Task: estimate the r2SCAN result for interstitial Li in SrGa4O7 (C2/c).
Answer: volume that one added Li atom takes up 3.1 Å³ and change of the cell's net moment with one Li atom added 0.00 μB

Q: What does r2SCAN give for the (113) surface of Ca4SnN4 (P-1) (remark: may be polar)?
A: The surface energy is 1.3 J/m².

Task: estimate the r2SCAN+rVV10 result for Cs4TlBr6 (P4/mnc).
Answer: volume 39 Å³ per atom

Task: estimate the r2SCAN result for Th2RuAl3 (P63/mmc).
Answer: density 8.82 g/cm³, energy above competing phases 51 meV/atom, cohesive energy 5.36 eV/atom and states at Fermi level 0.65 per eV per atom

Q: What does HSE06 give for CdMg$_{2}$S$_{3}$ (Cmc2$_{1}$)?
A: The calculated least direct gap is 3.71 eV and the calculated band gap with spin-orbit coupling is 3.69 eV.

Task: estimate the r2SCAN result for NiLa$_{2}$P (P2$_{1}$/m).
Answer: density 6.44 g/cm³, energy above competing phases 106 meV/atom, cohesive energy 4.91 eV/atom and states at Fermi level 0.75 per eV per atom

Q: What does r2SCAN give for Mn$_{2}$CaF$_{6}$ (P4$_{2}$/mnm)?
A: The bulk modulus is 88 GPa.

Task: estimate the r2SCAN result for TiEuO$_{3}$ (Pm$\bar{3}$m).
Answer: elongation of the equilibrium shape 1, flatness of the equilibrium shape 1, mean surface energy of the equilibrium shape 1.29 J/m², formation energy of a 5 nm particle -3.334 eV per atom and sphericity of the equilibrium shape 0.97

Experiment gives NiSeO3 (phase not stated) a formation enthalpy of -135.6 kcal/mol, or -1.176 eV/atom (298 K).
Q: What does r2SCAN+U give for NiSeO$_{3}$ (Pnma)?
A: The formation energy is -1.1 eV per atom.

Q: What does PBEsol give for Sc2CO (R-3m)?
A: The formation energy is -2.0 eV per atom.

Task: estimate the RPBE result for the (100) facet of GaSr$_{3}$O (Pm$\bar{3}$m).
Answer: adsorption energy of whole N2 in RPBE -0.29 eV

Task: estimate the HSE06 result for β-NiC$_{2}$O$_{4}$.
Answer: calculated band gap 5.2 eV

Task: estimate the r2SCAN result for Ba2ZnMoO6 (Fm-3m).
Answer: calculated least direct gap 2.71 eV

Q: What does r2SCAN give for the (230) surface of Na3VO4 (Pmn21)?
A: The surface energy is 0.4 J/m².

Task: estimate the r2SCAN result for Co$_{13}$Fe$_{4}$Nd$_{2}$ (R3m).
Answer: energy of the cheapest swap of two unlike atoms -0.07 eV

Q: What does r2SCAN give for Ga$_{3}$NiPm (I4mm)?
A: The volume is 18 Å³ per atom.

Task: estimate the r2SCAN+rVV10 result for monoclinic Br2 Cl1 Gd1 (C2/m).
Answer: formation energy -2.3 eV per atom

Q: What does an optimally tuned hybrid with spin-orbit coupling give for dolomite-type SrSnB$_{2}$O$_{6}$?
A: The calculated band gap is 7.4 eV.

As measured, In2Ba2O5 (Ima2) has an optical gap of 2.94 eV (at an unstated temperature, by diffuse reflectance spectroscopy, on a polycrystal).
Q: What does HSE06 give for In$_{2}$Ba$_{2}$O$_{5}$ (P2$_{1}$/c)?
A: The calculated band gap is 3.4 eV.

Task: estimate the r2SCAN+rVV10 result for ordered SrZr$_{0.75}$Ti$_{0.25}$O$_{3}$ (I4mm).
Answer: density 5.27 g/cm³, energy above competing phases 53 meV/atom and cohesive energy 6.81 eV/atom

Task: estimate the r2SCAN+rVV10 result for Hg$_{2}$MgSe$_{2}$S (Cmc2$_{1}$).
Answer: bulk modulus 55 GPa

Q: What does r2SCAN give for Ag$_{8}$Hg$_{3}$Ge$_{4}$WO$_{16}$ (P1)?
A: The bulk modulus is 59 GPa.

Q: What does HSEsol give for Hg$_{7}$Sr$_{8}$BaS$_{16}$ (P$\bar{1}$)?
A: The formation energy is -1.4 eV per atom.

Q: What does HSE06 give for SnMg$_{6}$O$_{8}$ (Fm$\bar{3}$m)?
A: The calculated least direct gap is 5.57 eV and the calculated band gap with spin-orbit coupling is 5.57 eV.

Task: estimate the r2SCAN result for WFeN$_{2}$ (P6$_{3}$/mmc).
Answer: volume 10 Å³ per atom

Q: What does r2SCAN give for the (130) surface of PbBi3O7 (C2221) (remark: perhaps lowered by a distortion)?
A: The surface energy is 0.5 J/m².

Q: What does r2SCAN+rVV10 give for the (111) facet of SnZnCu$_{2}$S$_{4}$ (I$\bar{4}$2m) (remark: may be polar)?
A: The surface energy is 0.7 J/m².

Task: estimate the r2SCAN+rVV10 result for CdLi$_{2}$GeSe$_{4}$ (Pmn2$_{1}$).
Answer: shear modulus 14 GPa and Young's modulus 38 GPa

Q: What does HSE06 give for Sc$_{4}$YLa$_{3}$O$_{12}$ (Pm)?
A: The formation energy is -3.7 eV per atom.

Experiment gives As2Se3 (P21/c) a band gap of 1.99 eV (single crystal, 10 K, electroabsorption).
Task: estimate the QSGW result for As$_{2}$Se$_{3}$ (P2$_{1}$/c).
Answer: calculated band gap 2.1 eV

Q: What does r2SCAN give for Co$_{5}$Fe (Cmmm)?
A: The density is 8.72 g/cm³, the energy above competing phases is 7 meV/atom, the cohesive energy is 4.78 eV/atom and the states at Fermi level is 0.76 per eV per atom.

Q: What does a fit to the RPA's screening (on r2SCAN's bands) give for AlAgGeSe$_{4}$ (I$\bar{4}$)?
A: The inverse range of the screening is 1.21 Å⁻¹.